First-principles data

BN2Na2Rb (No. 139)
functional: PBEsol
V/N: 15.7 Å³/atom

1T-niobium ditelluride, P = 0.5 GPa
functional: BEEF-vdW
V/N: 27.8 Å³/atom
expt.: NbTe2 (C2/m) at ambient pressure: volume 26.20 Å³/atom (diffraction)

BaSrAgBi (F-43m), at 2 GPa
functional: r2SCAN
V/N: 33.0 Å³/atom

pyrite-type ruthenium oxide
functional: HSE06
V/N: 9.2 Å³/atom
expt.: RuO2 (P42/mnm): volume 10.45 Å³/atom (diffraction)

BaIn2O4 (No. 227), P = 6 GPa
functional: PBEsol
V/N: 15.2 Å³/atom
expt.: BaIn2O4 (P21/c) at ambient pressure: volume 14.68 Å³/atom (diffraction)

At2Be (No. 15)
functional: rVV10
V/N: 36.5 Å³/atom

B7NSb6 (I-4m2)
functional: PET-OMat-S (machine-learned potential)
V/N: 16.5 Å³/atom

KNa2As (R3m)
functional: r2SCAN
V/N: 32.1 Å³/atom

ordered Cs0.6Li0.4Br (No. 44)
functional: r2SCAN
V/N: 34.3 Å³/atom

Ruddlesden-Popper Ba2SnO4 (I4/mmm)
functional: r2SCAN
V/N: 16.4 Å³/atom
expt.: volume 16.17 Å³/atom (diffraction)

ZrCuSiAs-type AsLaOZn
functional: r2SCAN
V/N: 19.0 Å³/atom

AsMg2Sb3Sr4 (No. 8)
functional: r2SCAN
V/N: 33.0 Å³/atom

La2CuPS5 (Ima2)
functional: PBEsol
V/N: 19.8 Å³/atom

barium aluminum niobate (No. 225), -1.2% uniaxial strain parallel to [111]
functional: rMS-RPBEl
V/N: 12.8 Å³/atom

cubic manganese hexafluorozirconate
functional: PBE0
V/N: 17.6 Å³/atom

selenium (No. 12)
functional: HSE06+D3(BJ)
V/N: 25.5 Å³/atom
expt.: Se (P21/c): volume 30.28 Å³/atom (diffraction)